Formula & Symmetry & Method & Result & measured \\
\hline
ZnAl2O4 & P-42m & MS-PBEl & mean atomic volume 12.0 A^3/atom & ZnAl2O4 (Fd-3m): volume 9.46 Å³/atom (diffraction) \\
ordered Ba₀.₂₅Sr₀.₇₅ZrO₃ & #38 & MACE-MPA-0 (machine-learned potential) & formation energy -3.39 eV/atom & - \\
HfPo & #194 & PET-MAD-S 1.6 (machine-learned potential) & lowest optical-branch frequency at the BZ center (negative for an imaginary mode) 73.65 cm-1 & - \\
Mg2Pd5P2 & P4/mmm & r2SCAN & mean atomic volume 15.3 A^3/atom & - \\